Calculated properties

formula, symmetry, case, functional, result, experiment
CsBePSe4, I-4, (110) facet, r²SCAN+rVV10, surface energy σ 0.26 J m-2, -
ordered W0.5Mo0.5O3, R3, -, r²SCAN+U, theoretical density 5.82 g/cc; formation energy ΔEcp relative to the most competing phases 19 meV/atom, -
V9Pt, R-3m, (01-15) facet, DFT (PBE), surface energy σ 2.72 J m-2, -
LiBaHTe, P3m1, (02-21) facet, r²SCAN+rVV10, surface energy σ 0.63 J m-2, -
hafnium nitride bromide, P4/nmm, -, r²SCAN+D4, formation energy per atom -1.83 eV/atom, -
Sb3O4Cl, P4/mmm, -, r2SCAN meta-GGA, volume per atom 16.0 Å3/atom, -
GaAl2B3, P-3m1, -, r2SCAN meta-GGA, formation energy per atom 0.01 eV/atom, -
La2Ru, I4/mcm, -, DFT (PBE), theoretical density 7.52 g/cc; cohesion energy 5.24 eV/atom; Fermi-level density of states 1.26 per eV per atom, -
IrB3S3, Cm, -, r2SCAN meta-GGA, magnetic moment 0.00 μ_B/atom, -
Σ5(210) aluminum grain boundary containing two Co impurity atoms, -, -, VASP (PBEsol), specific grain-boundary energy -0.324 J m-2; segregation energy E_seg -1.04 eV per solute; eGB 0.640 angstrom, -
L-antimony(III) oxyfluoride, Pnma, -, r2SCAN meta-GGA, magnetic moment 0.00 μ_B/atom, -
Ti4Re2Hg, P4/nmm, -, r²SCAN+rVV10, volume per atom 16.4 Å3/atom, -
CdClF, P4/nmm, -, r²SCAN+D4, formation energy per atom -1.90 eV/atom, -
"Sc-first Zr3Si5-on-Si stack (plane 2 Al occupancy 1/3, N_dop = 3 × 10²⁰ cm⁻³)", -, -, our DFT code (r²SCAN), n-type Schottky barrier height 0.498 eV; depth of EF in the slab's own bands 0.00 eV; log10 of the p-type specific contact resistance -8.89 Ω cm², -
Ta5As4, I4/m, (110) facet, r2SCAN meta-GGA, work function Φ 4.02 eV, -
scandium aluminate, R3m, -, r2SCAN meta-GGA, volume per atom 10.4 Å3/atom, "ScAlO3 (Pnma): volume 9.30 Å³/atom (293 K, diffraction)"
potassium tetraselenoantimonate, R3c, -, r²SCAN+rVV10, formation energy per atom -1.03 eV/atom, -
CuSc2PS2, R3m, -, r2SCAN meta-GGA, volume per atom 18.4 Å3/atom, -
Nb2HSe4, P-6m2, (0001) surface, r2SCAN meta-GGA, surface energy σ 0.04 J m-2, -
corundum-type indium oxide, R-3c, -, r2SCAN meta-GGA, theoretical density 7.23 g/cc; formation energy ΔEcp relative to the most competing phases 21 meV/atom; cohesion energy 4.49 eV/atom, "density 7.31 g/cm³ (rhombohedral, calculated from the unit cell); In2O3 (cubic, Ia-3): cohesive energy 2152 kJ/mol, or 4.461 eV per atom (atomization energy at 0 K)"
RbKWO4, C2/m, -, r2SCAN meta-GGA, energy gain on self-trapping of an excess electron 0.94 eV; electron polaron level below the CBM 2.52 eV; depth of the small electron polaron state localised on tungsten 2.52 eV, -
CsCl-type YAu, -, -, DFT (PBE), volume per atom 23.4 Å3/atom, volume 22.54 Å³/atom (diffraction)
La2Au, Pnma, (001) facet, DFT (PBE), work function Φ 2.65 eV, -
ScCo4B4, I41/acd, -, r2SCAN meta-GGA, magnetic moment 0.25 μ_B/atom, -